Benchmark for Ni(C4H6N8)(N3)2 (P-1)

Volume. Calculations give 9.76 Å³/atom with r2SCAN+rVV10 and 10.24 Å³/atom with DFT (r2SCAN). Measurements give 10.23 Å³/atom (293 K, diffraction).